Simulation summary

With vdW-DF-cx, we obtain for NaLaHf2O6 [Amm2] a volume per atom of 13.6 Å³ per atom.
With GGA-PBE, we obtain for TbV2Ir3 [Imma] a heat of formation of -0.48 eV per atom.
With WC, we obtain for half-Heusler FeSbV an incompressibility of 178 GPa.
Calculations on Ga2Se4Zn [Ama2] ((001) in-plane biaxial strain of +0.5%) with GGA-PBEsol yield a volume per atom of 23.7 Å³ per atom.
With DFT-LDA, we obtain for AlInGa2S6 [R3] (+3% uniaxial strain along [11-20]) a CBM effective mass of 0.11 m_0.
Calculations on LaY [P-6m2] with DFT-LDA yield a heat of formation of 0.05 eV per atom.
Experiment gives unstrained CuInO2 (3-layer polytype, R-3m) a = 3.29, c = 17.39 Å (powder). With GGA-PBE, we obtain for delafossite CuInO2 (uniaxially strained by -1% along [0001]) a lattice parameter a of 3.374 Å, a unit-cell edge length c of 17.34 Å, a mass per unit volume of 6.129 g/cc, a mean distance to the closest neighbouring atom of 1.934 Å, a shortest Cu–X distance (X in the first shell) of 1.842 Å and a longest Cu–neighbour distance in the first coordination sphere of 1.842 Å.
Calculations on BCoNi [Fmmm] (P = 4 GPa) with DFT-LDA yield an electronic DOS in a window of about ±0.2 eV centered on the Fermi energy of 0.800 states/eV per atom, a spin polarization P close to the Fermi level of -22.12 % and a largest single-site spin moment (m_max) of 0.675 Bohr magnetons.
Calculations on ordered Mg0.5Zn0.5Sc2O4 [F-43m] (fixed MgZnIn4O8 cell) with mBJ yield a mh* (harmonic average over directions) of 1.579 m_0.
As measured, TeZn (cubic, F-43m) at ambient pressure has a density of 5.72 g/cm³ (298 K). With GGA-PBEsol, we obtain for TeZn [P63mc] (P = 4 GPa) a lattice parameter a of 4.192 Å, a unit-cell edge length c of 20.59 Å, a mass per unit volume of 6.137 g/cc, a mean distance to the closest neighbouring atom of 2.567 Å, a shortest Zn–X distance (X in the first shell) of 2.565 Å and a longest Zn–neighbour distance in the first coordination sphere of 2.576 Å.
Calculations on Heusler MnNi2Sn [Fm-3m] ((111) in-plane biaxial strain of -1.6%) with BLYP yield an electronic DOS in a window of about ±0.2 eV centered on the Fermi energy of 0.648 states/eV per atom, an average Fermi velocity of 4.367 10⁵ m/s, a spin polarization P close to the Fermi level of -30.08 % and a largest single-site spin moment (m_max) of 3.502 Bohr magnetons.
With BLYP, we obtain for Al5InN6 [P4/mmm] a mh* (harmonic average over directions) of 0.472 m_0.
With r²SCAN, we obtain for AgOSSb [P3m1] a mh* (harmonic average over directions) of 0.807 m_0.
With GGA-PBE, we obtain for ordered Sc0.5In0.5N [Pm] a mh* (harmonic average over directions) of 0.587 m_0.
When SiC (cubic, F-43m) is measured, the smallest direct gap is 6.0 eV (300 K). With PBE0+D3(BJ)-ATM, we obtain for 51R-SiC [R3m] a calculated smallest direct gap of 4.852 eV.
With rev-vdW-DF2, we obtain for GeO3Ti [R-3] ((0001) in-plane biaxial strain of -1%) (remark: doubtful) a calculated E_gap of 1.14 eV.